When PdGeS (Pca2_1, orthorhombic) (-0.75% biaxial strain parallel to (010)) is calculated with mBJ, the strong optical absorption onset E_onset at 10 μm⁻¹ is 1.131 eV, the reflectivity at 589 nm is 51.89 %, the n(589 nm) is 5.064, the Im(ñ) at 589 nm is 2.310, the n(193 nm) is 1.481 and the Im(ñ) at 193 nm is 1.788.
When Cu2MoSe4 (Aem2, orthorhombic) is calculated with rev-vdW-DF2 (remark: doubtful: it relaxed to a cell whose proportions differ from the given one's by over 8%), the volume per atom is 21.9 Å3/atom.
When CrMn2Co (Fm-3m, cubic) (under biaxial strain of +2.4% in the (110) plane, other dimensions fixed) is calculated with DFT (LDA) (remark: doubtful), the orbital magnetic moment of the most magnetic element is 0.020 μB, the E(ε) − E(0) is 19.45 meV atom⁻¹ and the direction-averaged in-plane stress σ_ip (positive for tension) is 11.61 GPa.
When S (C2/c, monoclinic) (-1.5% biaxial strain parallel to (100)) is calculated with rev-vdW-DF2, the effective mass of electrons is 0.65 m_e.
When C4Br2F6Te (C2/c, monoclinic) (at 1.5 gigapascals) is calculated with r2SCAN+D3(BJ), the reciprocal of the direction-averaged inverse hole effective mass is 1.832 m_e.
When RbAlS2 (C2/c) is calculated with PET-OMat-S+D3(BJ) (machine-learned potential), the volume per atom is 27.5 Å3/atom.
When PdTe2 (Pa-3) (at 4 GPa) is calculated with rMS-RPBEl, the volume per atom is 22.9 Å3/atom. Experimentally, PdTe2 (P-3m1) at ambient pressure has a volume of 23.90 Å³/atom (113 K, diffraction).
When Ac2SeTeH2 (P-3m1, trigonal) is calculated with hybrid DFT (HSE06), the D_calc is 7.819 g/cm^3, the mean nearest-neighbor separation is 2.771 angstrom, the lattice parameter a is 4.340 angstrom, the c is 8.628 angstrom and the ⟨d_NN⟩ (H site, 3-fold coordination) is 2.506 angstrom.